Within DFT (LDA), WC-type ZrS ((10-10) biaxial strain, ε = +1%) is found to have an electronic DOS in a window of about ±0.2 eV centered on the Fermi energy of 0.121 states/eV per atom, an E(ε) − E(0) of 2.864 meV per atom and a mean in-plane normal stress in the tension-positive convention of 2.840 GPa.
Within DFT-PBEsol, CdIn2PbO6 [R3] (remark: doubtful: the gap is so narrow that the bands may be inverted) is found to have a CBM effective mass of 0.11 m0.
YGe3 [Cmcm] (+2% uniaxial deformation along [010]) was studied in DFT (LDA), where its electronic DOS in a window of about ±0.2 eV centered on the Fermi energy equals 0.308 states/eV per atom.
Ca5NbO6 [C2/m] was studied in vdW-DF-cx (remark: doubtful: a missing or small moment may come from starting with too little spin, or none), where its calculated energy band gap equals 0.00 eV.
NaLi3Sr2Se4 [Cm] was studied in DFT-PBEsol (remark: without LO-TO splitting), where its highest phonon wavenumber at q = 0 (without LO–TO splitting) equals 352 cm⁻¹.
Within PET-OMAD-S (machine-learned potential), YAgAu2 [P4/mmm] is found to have a GH of 21.72 GPa, a VRH Young's modulus of 60.74 GPa, an elastic tensor component C11 of 125.6 GPa, an elastic tensor component C12 of 77.62 GPa, an elastic tensor component C13 of 92.21 GPa and an elastic tensor component C33 of 122.5 GPa.
Within DFT (LDA), Ca3PbF8 [Pm-3m] ((001) biaxial strain, ε = -0.8%) is found to have a calculated smallest valence-to-conduction band gap at the same k-point of 5.362 eV.
Within HSE06+D3, 2H-WSe2 [P63/mmc] (applied [1-100]–[11-20] shear of +4.5%) is found to have a calculated energy band gap of 1.51 eV. In the lab, unstrained WSe2 (P63/mmc) shows a band gap of 1.16 eV (single crystal, indirect, photocurrent spectroscopy).
Within r2SCANh, CdZn3O4 [P-4m2] (+1% [001] uniaxial strain, lateral dimensions fixed) is found to have a calculated energy band gap of 1.48 eV. In the lab, CdZn3O4 (alloy, P63mc) shows a band gap of 2.46 eV (film, near-band-edge luminescence).
Within WC, Be2Zn2STe3 [Pm] is found to have a CBM effective mass of 0.18 m0.
Cs4Au2HCl [P2/m] was studied in HISS, where its volume equals 44.1 A^3/atom.
Within DFT-r2SCAN, Sr2Mg5Ga3 [Amm2] is found to have an electronic DOS in a window of about ±0.4 eV centered on the Fermi energy of 0.481 states/eV per atom and a highest Gamma-point phonon wavenumber of the calculated cell of 270.0 cm⁻¹.
SrZnO2 [Cmcm] was studied in MACE-MPA-0 (machine-learned potential), where its volume equals 14.3 A^3/atom. In experiments on SrZnO2 (Pnma), the volume is 13.90 Å³/atom (diffraction).
Within DFT-PBEsol, LaRu2Zn2C [P4/mmm] is found to have an elastic tensor component C33 of 240.4 GPa, an elastic tensor component C44 of 75.76 GPa, a ν_VRH of 0.259, a polycrystalline P-wave velocity of 5.777 km s⁻¹, a polycrystalline transverse sound velocity of 3.296 km s⁻¹ and a Debye characteristic temperature from elastic data of 438.0 K.
Within HISS, Si6GeCSn4 [C2] ((001) biaxial strain, ε = -1.2%) (remark: doubtful) is found to have a calculated smallest valence-to-conduction band gap at the same k-point of 0.357 eV.
Within DFT (LDA), cubic Na3Sb [Fm-3m] is found to have a volume of 24.3 A^3/atom. Experiment gives Na3Sb (P63/mmc) a volume of 29.48 Å³/atom (diffraction).